DFT results

Compound & Symmetry & Method & Result & observed \\
\hline
MnWC₂ & #38 & DFT-PBE & DOS within ~0.2 eV of EF 0.443 states/eV per atom; Fermi velocity averaged over the Fermi surface 3.860 10⁵ m/s & - \\
TiN & - & DFT-PBE & atomic volume 9.6 Å^3/atom & volume 9.51 Å³/atom (diffraction) \\